MgRuO4 (space group Pnc2), +1.6% biaxial strain in the (001) plane by r²SCAN => lowest optical phonon frequency at Γ (imaginary shown as negative) 153.3 1/cm
trigonal Zr6C2N (space group P-31m) by MACE-MPA-0 (machine-learned potential) => bulk modulus 127 GPa
rhombohedral Ga5PAsSb3 (space group R3m), +0.8% (10-10) biaxial strain by PBEsol => cell volume per atom 25.9 Å³ per atom
MgCu2SnS4 (space group P-42m) by MS-PBEl => cell volume per atom 20.9 Å³ per atom
trigonal Ta2RuV2N5 (space group P3m1) by WC => D(E) averaged from about 0.2 eV below to about 0.2 eV above EF 0.364 states/eV per atom
orthorhombic LaAgZn2Al (space group Imm2) by MACE-MPA-0 (machine-learned potential) => bulk modulus 67 GPa
tetragonal Cd2PbS2Te (space group I-4m2) by AK13 => ⟨ε∞⟩ 5.469, polarization-averaged long-wavelength refractive index 2.339
triclinic KGaGeSeS3 (space group P1) by PET-OMAD-S+D3(BJ) (machine-learned potential) => polycrystalline transverse sound velocity 1.820 km s⁻¹, θD from elastic constants 208.0 K
trigonal RuIrNiAl3 (space group P3m1), lattice fixed to that of RuCoNiAl3 by PBEsol => room-temperature resistivity 7.3 μΩ-cm
delta-gallium monoselenide, -2% [11-20] uniaxial strain by evGW0@r²SCAN => computed bandgap 1.95 eV; vs experimental value: GaSe (P63mc): band gap 3.5 eV (film, 1 layer, 77 K, scanning tunnelling spectroscopy)
hexagonal YNiGa (space group P6_3/mmc) by PBEsol => bulk modulus 95 GPa
orthorhombic CaSnO2 (space group Pmmn) by PBEsol => directional harmonic mean hole mass ⟨1/mh*⟩⁻¹ 0.734 mₑ
W3Ti (space group Pmm2) by LDA (remark: doubtful) => D(E) averaged from about 0.2 eV below to about 0.2 eV above EF 0.904 states/eV per atom
Ni2Sn (space group Pmmn) by AM05 => formation energy from the elements -0.13 eV atom⁻¹
HfRePtSe6 (space group P3m1), on the lattice of HfZrPtSe6 by rVV10 => D(E) averaged from about 0.2 eV below to about 0.2 eV above EF 0.408 states/eV per atom, spin polarization around the Fermi energy 37.69 %, largest atomic spin magnetic moment 0.911 μB
Sr2NiCuSb2 (space group P-6m2), +2.4% biaxial strain in the (0001) plane by HISS+SOC => computed bandgap 0.00 eV
WGe2 (space group I4/mmm) by RPA@r²SCAN => formation energy from the elements 0.06 eV atom⁻¹
orthorhombic NiCu3 (space group Cmmm) by HSE06 (remark: doubtful: it includes the strain energy of another functional's geometry) => relative energy vs. the I4/mmm polymorph 0.30 meV atom⁻¹
monoclinic Li2AlGaI8 (space group C2), +0.75% [001] uniaxial strain by DD-PBE0 => computed bandgap 4.89 eV
B4P2AsSb (space group Amm2) by r²SCAN => directional harmonic mean hole mass ⟨1/mh*⟩⁻¹ 0.244 mₑ
orthorhombic TaWCN (space group Pmn2_1) by r²SCAN => cell volume per atom 10.5 Å³ per atom
tetragonal Al4P2AsSb (space group P-4m2) by PET-OMat-S (machine-learned potential) => formation energy from the elements -0.43 eV atom⁻¹
orthorhombic ScYN2 (space group Pmmm) by LAK => computed direct gap Eg,dir 0.655 eV
tetragonal TiCu2Ge (space group P4/mmm) by SevenNet-l3i5 (machine-learned potential) => lowest optical phonon frequency at Γ (imaginary shown as negative) 90.54 1/cm